First-principles data

r²SCAN gives LaCN2Cl in P21/m a volume of 16.0 Å³ per atom. Experiment gives it a volume of 15.92 Å³/atom (diffraction).

r²SCAN predicts that Ti2MgZnGa2 in P-3m1 (2 + 2 superlattice) has a volume of 16.0 Å³ per atom.

PBEsol predicts that SrMgPF in P4/nmm has a volume of 19.4 Å³ per atom.

rSCAN gives HgZnBa2O4 in P2/m, No. 10 (1:1 superlattice) a volume of 23.3 Å³ per atom.